Simulation summary

## 6H-SiC in P63mc, +2% biaxial strain in the (0001) plane
GLLB-SC results
calculated electronic band gap: 3.2 eV
expt.: unstrained SiC (6H, P63mc): band gap 2.86 eV (300 K)

## Mo2S3Se in P21/m
PBE+D3(BJ) results
enthalpy of formation: -0.9 eV atom⁻¹

## In2Ga3As5 in I-4m2, +0.75% uniaxial strain along [110]
revTPSS results
remark: doubtful: the gap is so narrow that the bands may be crossed or inverted
calculated min. direct gap: 0.127 eV
expt.: Ga0.6In0.4As (alloy, F-43m): band gap 0.9 eV (polycrystal, direct, n-type, extrapolated to 0 K, optical absorption)

## SnSi3O8 in C2
LDA results
calculated min. direct gap: 3.515 eV

## copper gallium aluminum oxide Cu2GaAlO4 in P-3m1
SevenNet-l3i5 (machine-learned potential) results
C44: 32.46 GPa
Poisson's ratio (Voigt–Reuss–Hill average): 0.327
longitudinal wave velocity of the polycrystalline aggregate: 6.707 km s⁻¹
polycrystalline transverse sound velocity: 3.399 km s⁻¹
Debye temperature ΘD from the average sound velocity: 513.6 K

## palladium sulfide PdS2 in I41/amd
PBE results
theoretical density: 4.285 g/cc
mean NN distance: 2.347 angstrom
cell length a: 4.656 angstrom
c-axis lattice parameter: 12.20 angstrom
⟨dNN⟩ (S site, 3-fold coordination): 2.403 angstrom
expt.: PdS2 (orthorhombic, Pbca): density 4.71 g/cm³

## SrPbHfTiO6 in I-4, ε_biax = -2% in the (100) plane
PBE results
me*: 0.80 m₀

## Cu2ZnHfSe4 in I-4, -1% uniaxial strain along [001]
PBEsol results
cell volume per atom: 22 Å^3/atom

## Cu-Ga-Al compound Cu2GaAl2 in P3m1, at a pressure of 2 GPa
LDA (VWN) results
D(E) averaged from about 0.2 eV below to about 0.2 eV above EF: 0.305 states/eV per atom

## Ba3AlPO7 in P63mc
PBEsol results
remark: doubtful: it includes the strain energy of another functional's geometry
enthalpy of formation: -2.9 eV atom⁻¹

## scandium copper indium oxide ScCu2InO4 in P-3m1, uniaxial [1-100] strain of -1%
PBE results
me*: 0.48 m₀

## Ir-Ag compound IrAg in P-6m2, at the lattice parameters of CoAg
revPBE results
net magnetic moment μ: 0.0 μB per atom

## Ti2WNiSi4 in Pm, -2% biaxial strain in the (100) plane
MACE-MPA-0 (machine-learned potential) results
cell volume per atom: 14 Å^3/atom

## potassium scandium mercury fluoride KScHg2F8 in Cm
PET-MAD-S 1.6 (machine-learned potential) results
enthalpy of formation: -2.6 eV atom⁻¹

## C in Fd-3m
r²SCAN+rVV10 results
Voigt–Reuss–Hill shear modulus: 548.5 GPa
VRH-averaged elastic modulus E: 1176 GPa
C11: 1112 GPa
C12: 130.3 GPa
C44: 590.9 GPa
expt.: shear modulus 540 GPa (diamond), Young's modulus 1140 GPa (single crystal, GHz ultrasonic interferometry), C11 1079 GPa (diamond, single crystal, 298 K, adiabatic), C12 124 GPa (diamond, single crystal, 298 K), C44 578 GPa (single crystal, 300 K)

## Rh-Cu-Al compound RhCuAl4 in P4/mmm, at a pressure of 10 GPa
r2SCAN results
cell volume per atom: 15 Å^3/atom

## MoVSe4 in Pc, on the lattice of ZrVSe4
SCAN results
D(E) averaged from about 0.4 eV below to about 0.4 eV above EF: 0.421 states/eV per atom
degree of spin polarisation around EF: 88.66 %
maximum site-projected spin moment: 1.892 μ_B

## SmSbTe in P4/nmm, ε_biax = +2% in the (110) plane
PBE results
cell volume per atom: 31 Å^3/atom

## Rh-Co compound RhCo in P-6m2
SCAN results
net magnetic moment μ: 1.3 μB per atom

## MoSeS in P-3m1, uniaxial [11-20] strain of -1.5%
r²SCAN+D3(BJ) results
strain energy per atom: 2.867 meV atom⁻¹
uniaxial stress (+ tensile, − compressive): -3.123 GPa

## sillimanite (Al2SiO5) in Pnma
PBEsol results
harmonic average of the effective mass of holes over crystal directions: 2.457 m₀

## Ge3Si3N8 in R3
PBEsol results
remark: doubtful: it includes the strain energy of another functional's geometry
enthalpy of formation: -0.6 eV atom⁻¹

## Sb8Se6Te5S, sheet, +1% biaxial strain in its plane
HSE06@PBE results
calculated min. direct gap: 1.019 eV

## α-MnS in Fm-3m, at a pressure of 6 GPa
LDA results
remark: not the ground state; without LO-TO splitting
highest-frequency Γ mode without LO–TO splitting: 315 cm-1
expt.: MnS (rock salt, Fm-3m) at ambient pressure: highest zone-centre phonon 185 cm⁻¹ (infrared reflectance)